Computed values

| crystal | symmetry | case | observed | method | remark | volume per atom [Å³/atom] |
|---|---|---|---|---|---|---|
| CaB$_{6}$ (calcium boride) | Pm-3m, no. 221 | uniaxial [001] strain of -2.25% | unstrained CaB6 (Pm-3m): volume 10.17 Å³/atom (diffraction) | AM05 | - | 10 |
| Pb$_{2}$HfZrO$_{6}$ (lead hafnium zirconium oxide) | P4/mmm, no. 123 | - | - | MACE-MPA-0 (machine-learned potential) | - | 15 |
| WMoGeSi$_{3}$ | Cm, no. 8 | - | - | PET-MAD-S 1.6 (machine-learned potential) | - | 14 |
| GeS | R3m | - | GeS (Pnma): volume 20.48 Å³/atom (diffraction) | RPBE | doubtful: it relaxed to a cell whose proportions differ from the given one's by over 8% | 23 |
| La$_{2}$ScAlO$_{6}$ (lanthanum scandium aluminum oxide) | I4/m, no. 87 | uniaxial [100] strain of -2% | - | GGA-PBEsol | - | 12 |
| Sr₂RuSnO₆ (strontium ruthenium tin oxide) | I4/m | -0.8% uniaxial deformation along [001] | - | SevenNet-0 (machine-learned potential) | - | 13 |
| Ti$_{3}$VO$_{8}$ (titanium vanadium oxide) | P-4m2, no. 115 | - | - | RPBE | - | 12 |
| SiO$_{2}$ | C222$_{1}$, no. 20 | -1.5% isotropic strain within the (100) plane | unstrained SiO2 (C2221): volume 15.08 Å³/atom (diffraction) | r²SCAN | - | 14 |
| Ga$_{4}$AlPAs$_{4}$ | Cm, no. 8 | +1.5% isotropic strain within the (001) plane | - | PET-OMat-S+D3(BJ) (machine-learned potential) | - | 23 |
| CsSnClI$_{2}$ | P4/mmm, no. 123 | external pressure of 1 GPa | - | MACE-MPA-0 (machine-learned potential) | - | 42 |
| Sn$_{6}$C$_{5}$Ge | P3m1, no. 156 | - | - | DFT-LDA | - | 17 |
| In-Cu compound In$_{2}$Cu | Fm-3m, no. 225 | - | - | DFT-LDA | - | 20 |
| Fe3Si | Pm-3m | - | Fe3Si (Fm-3m): volume 11.34 Å³/atom (diffraction) | LAK | doubtful | 12 |
| WMo$_{3}$Se$_{8}$ (tungsten molybdenum selenide) | Pmm2, no. 25 | - | - | GFN1-xTB (tight binding) | doubtful: it relaxed to a cell whose proportions differ from the given one's by over 8% | 20 |
| LaTaP$_{2}$Cl$_{2}$ | R-3m, no. 166 | external pressure of 6 GPa | - | GGA-PBEsol | doubtful: it relaxed to a cell whose proportions differ from the given one's by over 8% | 20 |
| LaAg$_{3}$Si$_{2}$ (lanthanum silver silicide) | P6/mmm, no. 191 | - | - | PET-OMAD-S (machine-learned potential) | - | 19 |
| HgZn5Se6 | Pm | +2% biaxial strain in the (001) plane | - | DFT-LDA | - | 23 |
| ScTaO4 | C2/c | at 10 GPa | - | DFT-LDA | - | 10 |
| Ti$_{3}$TaSi$_{8}$ (titanium tantalum silicide) | C222, no. 21 | - | - | GGA-PBE | - | 14 |
| T2-Ta$_{5}$B$_{2}$Si | I4/mcm, no. 140 | - | - | PET-OMat-S (machine-learned potential) | - | 14 |
| RuCo$_{2}$TiSi$_{8}$ (ruthenium cobalt titanium silicide) | P4/mmm, no. 123 | - | - | SevenNet-l3i5 (machine-learned potential) | - | 14 |
| GdRuNiSi$_{2}$ (gadolinium ruthenium nickel silicide) | I-4m2, no. 119 | uniaxial [001] strain of +1.5% | - | SevenNet-l3i5 (machine-learned potential) | - | 16 |
| BaPd$_{2}$PSb | P4mm, no. 99 | -1% isotropic strain within the (001) plane | - | GGA-PBE | - | 24 |
| HfZr3N4 | P4/mmm | -1.2% biaxial strain in the (001) plane | - | PET-MAD-S 1.6 (machine-learned potential) | - | 12 |
| wurtzite ZnTe | P63mc | - | volume 27.59 Å³/atom (diffraction) | GGA-PBE | - | 29 |
| SnSiC$_{2}$ | P6$_{3}$mc, no. 186 | uniaxial [11-20] strain of +0.75% | - | GGA-PBEsol | - | 13 |
| HfZrO$_{4}$ (hafnium zirconium oxide) | P-4m2, no. 115 | - | - | GGA-PBEsol | - | 11 |
| Ti5MoN6 | C2/m | -1.2% uniaxial strain along [001] | - | GFN1-xTB (tight binding) | - | 9 |
| MgSnO$_{2}$ (magnesium tin oxide) | P4/nmm, no. 129 | - | - | rVV10 | - | 18 |
| Pd-Ni compound PdNi | P-6m2, no. 187 | - | - | r²SCAN | - | 13 |
| CdHg$_{4}$S$_{5}$ (cadmium mercury sulfide) | I-4m2, no. 119 | uniaxial [110] strain of +3% | - | PET-OMat-S (machine-learned potential) | - | 27 |
| Bi$_{2}$RuVO$_{6}$ (bismuth ruthenium vanadium oxide) | P4/mmm, no. 123 | external pressure of 4 GPa | - | GGA-PBEsol | - | 12 |